DFT results

crystal & symmetry & case & experiment & functional & remark & result \\
\hline
In2Te5(II) & C2/c & sheet, 1 layer & - & r²SCAN+D3(BJ) & doubtful: the cells may differ in a second way, such as a distortion that only some of them made, so their differences needn't come from the stated change & electron effective mass 0.39 m_e \\
Zr6In2N & Fm-3m & (111) surface, 15.4 Å film & - & HSE06 hybrid DFT & - & mean density of states in a window of roughly ±0.2 eV centred on E_F 0.905 states/eV per atom \\
Y5Bi4S & No. 87 & neutral V_Y (next to 4 Bi and 2 S), 30-atom supercell, referenced to the pure elements & - & MACE-MPA-0 (machine-learned potential) & - & E_form 2.20 eV \\
MgPt5Ga & No. 123 & - & - & optB88-vdW & - & mean density of states in a window of roughly ±0.4 eV centred on E_F 0.754 states/eV per atom \\
Y8GaP3Se4 & R-3m & - & - & r²SCAN+SOC & - & mean density of states in a window of roughly ±0.4 eV centred on E_F 0.270 states/eV per atom \\
Y2Pd2Au & P4/mbm & (100) surface, 3.7 Å film & - & N12-SX & doubtful & vacuum work function 3.54 eV \\
SnSbTe3 & No. 11 & freestanding sheet, number of layers: 2 & - & DFT-LDA & - & mean density of states in a window of roughly ±0.2 eV centred on E_F 0.507 states/eV per atom \\
Zr6MnSn2 & No. 189 & neutral V_Zr (13-fold site), 27-atom supercell, referenced to the pure elements & - & r2SCAN meta-GGA & - & E_form 2.51 eV \\
Rh2Pt4In5Sn3 & No. 6 & - & - & r2SCAN meta-GGA & - & mean density of states in a window of roughly ±0.4 eV centred on E_F 0.438 states/eV per atom; energy of mixing ΔE_mix (reference states: RhPt2Sn4 and RhPt2In4, both in space group R-3m) -2.461 meV/atom \\
Cs4KH5 & R-3m & - & - & DFT-LDA & - & heat of formation -0.43 eV per atom \\
CoIrPd6Zn8 & I4/mmm & - & - & MACE-MPA-0 (machine-learned potential) & doubtful: it relaxed to a cell whose proportions differ from the given one's by over 8% & volume 14.1 Å^3/atom \\
ZnN6 & C2 & - & ZnN6 (phase not stated): formation enthalpy 52 kcal/mol (298.15 K) & mBEEF & doubtful: it includes the strain energy of another functional's geometry & heat of formation 0.39 eV per atom \\
Rb2OsCl4Br2 & No. 139 & (101)-oriented surface, t_film = 11.6 Å & - & mTASK & - & highest spin magnetic moment among all atomic sites 1.782 μ_B \\
LaPt2AlSi & P4/nmm & - & - & r²SCAN+SOC & - & mean density of states in a window of roughly ±0.4 eV centred on E_F 0.612 states/eV per atom \\
SrNb6Sn6 & No. 191 & neutral Sr_Sn (site 3 of 3), 26-atom supercell, referenced to the pure elements & - & optB88-vdW & doubtful: it includes the strain energy of another functional's geometry & E_form 0.65 eV \\
wurtzite InP & P63mc & Sb substituting for In, 1 in 24 & InP (P63mc): band gap 1.42 eV (nanostructure, 300 K, photoluminescence) & HSE06 hybrid DFT & - & calculated largest spacing between adjacent energy levels near the Fermi level 0.633 eV; calculated highest occupied to lowest unoccupied eigenvalue gap 0.565 eV \\